First-principles data

With PBE, we obtain for GeIn2Li2Se6 (No. 9) an enthalpy of formation of -0.70 eV atom⁻¹.
Calculations on alunite (Al3H6KO14S2) (at the r2SCAN geometry) with RPA (remark: Reuss's bound; only a stand-in for this quantity) yield a bulk modulus of 55 GPa.
With SCAN, we obtain for tetradymite-type Sb2SeTe2 a cell length a of 4.212 angstrom and a cell parameter along the c axis of 30.779 angstrom. In experiments on it, a = 4.178, c = 29.896 Å (rhombohedral tetradymite, 300 K, hexagonal setting, powder XRD).
Calculations on Na3MoO4Cl (P4/nmm) with MS2 yield a V/N of 16.4 A^3/atom. Experiment gives Na3MoO4Cl (P4/nmm) a volume of 16.66 Å³/atom (296 K, diffraction).
Calculations on LiGdF4 (I41/a) with vdW-DF3-opt2 yield a bulk modulus of 81 GPa. In the lab, it shows a bulk modulus of 76 GPa (Birch-Murnaghan fit).
Calculations on MnB4 (P21/c) with MS2 yield a V/N of 7.2 A^3/atom. Experimentally, MnB4 (C2/m) has a volume of 7.33 Å³/atom (diffraction).
With optB86b-vdW, we obtain for calciotantite (CaO11Ta4) a cell length a of 6.230 angstrom and a cell parameter along the c axis of 12.335 angstrom. In the lab, it shows a = 6.23, c = 12.22 Å (calciotantite).
With B3LYP, we obtain for C2LaNi (No. 38) an enthalpy of formation of -0.32 eV atom⁻¹.